Experimentally, LaI3 (Cmcm) has a formation enthalpy of -668.9 kJ/mol (298 K).
Q: What does LDA give for LaI3 in R-3, #148?
A: The energy of formation is -1.8 eV per atom.

Task: estimate the MACE-MPA-0 (machine-learned potential) result for PtSSe in P21/m (remark: doubtful: it includes the strain energy of another functional's geometry).
Answer: energy of formation -0.3 eV per atom

Q: What does PBEsol give for Sn2SiGeO8 in P1, #1?
A: The bulk modulus is 21 GPa.

Task: estimate the r2SCAN result for a (001)-oriented surface of Co5Ru in P2/m, #10 (6.2 Å thick film).
Answer: work function 5.1 eV

Q: What does PBE give for a Bi substitutional on Ta (3-fold site) in Ta3CN2 in Amm2, #38 (with 16.7% bismuth)?
A: The density of states within about 0.4 eV of the Fermi level is 0.355 states/eV per atom.

Task: estimate the PBEsol result for a vanadium substitutional on Ge in GeSiO4 in C2221, #20 (1 in every 4 substituted) (remark: doubtful).
Answer: largest spin moment on one atom 0.915 μB

Q: What does PBEsol give for an As substitutional on Si in MnP-type NiSi (with 6.25% arsenic)?
A: The lattice constant a is 5.115 Å, the lattice constant b is 3.371 Å, the lattice constant c is 5.530 Å, the mean distance from the doped site to its 8 nearest neighbours is 2.456 Å and the change in volume per atom is 0.967 %.

Task: estimate the PBE+D3(BJ) result for a Si substitutional on Al in CuPt-ordered AlGaAs2 (1 in every 7 substituted) (remark: doubtful: it includes the strain energy of another functional's geometry).
Answer: substitution energy 1.7 eV

Task: estimate the MACE-MPA-0 (machine-learned potential) result for half-Heusler ZnLiAs.
Answer: volume 18 Å³ per atom

Q: What does MACE-MPA-0 (machine-learned potential) give for a (100)-oriented surface of MnP-type ZrTe (11.1 Å thick film)?
A: The surface energy is 1.1 J/m².

Task: estimate the PBE result for a B substitutional on C (next to 2 Hf and 4 Zr) in ZrHfC2 in P4/mmm, #123 (1 in every 16 substituted).
Answer: density of states within about 0.4 eV of the Fermi level 0.171 states/eV per atom

Experiment gives GaSe (P-6m2) an ionisation energy of 5.4 eV (ultraviolet photoemission in ultrahigh vacuum).
Q: What does LDA give for a two-dimensional structure of δ-GaSe in P63mc, #186 (2L)?
A: The ionization potential is 5.6 eV.